First-principles data

We ran r²SCAN on Cd3In3P3SSe2 in Cm, No. 8 and found that its E_f is -0.56 eV atom⁻¹.

When ordered Mg0.5Zn0.5NaF3 in Fm-3m, No. 225 is calculated with PBEsol (remark: doubtful), the harmonic average of the effective mass of holes over crystal directions is 4.690 m0.

We ran PET-OMat-S (machine-learned potential) on AlGa3NP3 in R3m, No. 160 and found that its E_f is -0.39 eV atom⁻¹.

We ran PBEsol on GeNaSb in R3m, No. 160 and found that its minimum optical phonon frequency ω_min at the Γ point (imaginary modes negative) is 93.73 cm⁻¹.

When CaGaLiNi in R3m, No. 160 (at the lattice parameters of SrNiLiGa) is calculated with r²SCAN (remark: without LO-TO splitting), the highest-frequency Γ mode without LO–TO splitting is 369 cm⁻¹.

When Fe6SbSi in P4/mmm is calculated with PBEsol, the volume is 11.6 Å³ per atom.

When FMgO2Sb in P2_1/m, No. 11 (-2% axial strain in the [001] direction) is calculated with BEEF-vdW, the computed minimum direct band gap is 3.866 eV.

In experiments on unstrained CdLi2S4Sn (Pmn21), the band gap is 3.26 eV (powder, diffuse reflectance). We ran HSE06 on CdLi2S4Sn in I-42m, No. 121 ((001) in-plane biaxial strain of +1.5%) and found that its computed minimum direct band gap is 2.887 eV.

We ran optB86b-vdW on Ni2Ga2Al in P-3m1 (-1% biaxial strain in the (0001) plane) and found that its volume is 13.5 Å³ per atom.

In the lab, AgAlS2 (I-42d) shows a band gap of 3.19 eV (the energy of the direct band-edge exciton, at 300 K, by thermoreflectance spectroscopy, on a single crystal). When chalcopyrite AgAlS2 in I-42d is calculated with PBEsol, the computed minimum direct band gap is 1.832 eV.

When Ni2B in I4/mcm (+1% biaxial strain in the (001) plane) is calculated with PBEsol, the minimum optical phonon frequency ω_min at the Γ point (imaginary modes negative) is 155.4 cm⁻¹.

We ran PBEsol on Se3SnTe2Zn4 in Cm, No. 8 and found that its B0 is 44 GPa.

When ordered Ga0.8Al0.2P0.4As0.6 in R3m, No. 160 ((0001) in-plane biaxial strain of -3%) is calculated with HSE06, the minimum optical phonon frequency ω_min at the Γ point (imaginary modes negative) is 47.65 cm⁻¹.

When Ge2TaTi2Zr in P4mm, No. 99 is calculated with r²SCAN, the phonon-limited basal-plane resistivity at 300 K is 25.70 μΩ-cm, the phonon-induced electrical resistivity in the c direction at 300 K is 67.52 μΩ-cm, the electron-phonon coupling constant λ is 0.384 and the mean free path of electrons at 300 K is 4.391 nm.

When Sn3As2S6 in P-3 is calculated with PET-OMat-S (machine-learned potential), the E_f is -0.26 eV atom⁻¹.

When CsO2Sc in P4/nmm, No. 129 is calculated with LDA, the E_f is -3.01 eV atom⁻¹.

When Cl6HgNb2 in C2/m, No. 12 is calculated with r2SCAN+D3(BJ), the E_f is -1.31 eV atom⁻¹.

When F2HK3 in Immm, No. 71 is calculated with PBEsol, the aggregate shear-wave velocity VS is 2.659 km/s and the ΘD (elastic) is 326.3 K.

When Ti3Ag in Pm-3n is calculated with EAM (force field), the minimum optical phonon frequency ω_min at the Γ point (imaginary modes negative) is 67.89 cm⁻¹.

When AsCaMn2N in Cmcm, No. 63 is calculated with PBEsol+DMFT (remark: not the ground state), the highest long-lived on-site d-electron moment in the paramagnetic (PM) phase is 1.476 μB, the max. instantaneous d moment is 2.434 μB and the QP mass enhancement is 3.175.

We ran rev-vdW-DF2 on Cl6InScTl2 in R3, No. 146 (+1.5% axial strain in the [1-100] direction) and found that its computed bandgap is 2.60 eV.

When AuP2Y in I-4m2, No. 119 is calculated with SevenNet-0 (machine-learned potential) (remark: without LO-TO splitting), the highest-frequency Γ mode without LO–TO splitting is 388 cm⁻¹.

We ran PBEsol on GeInMn2 in P4/mmm, No. 123 and found that its E_f is 0.11 eV atom⁻¹.

We ran MACE-MPA-0 (machine-learned potential) on Sr2Ir2AlSi in P4mm (-4.5% biaxial strain in the (001) plane) (remark: without LO-TO splitting) and found that its highest-frequency Γ mode without LO–TO splitting is 297 cm⁻¹.